Simulation summary

formula	symmetry	system	theory	result	experiment
fluorite cadmium fluoride	Fm-3m	under 8 GPa pressure	PBEsol	average volume per atom 12.3 Å³/atom	CdF2 (Fm-3m) at ambient pressure: volume = 13.03 Å³/atom (diffraction)
In2GaAlO6	R3	-	GW (G0W0@PBEsol)	computed direct band gap 3.893 eV	-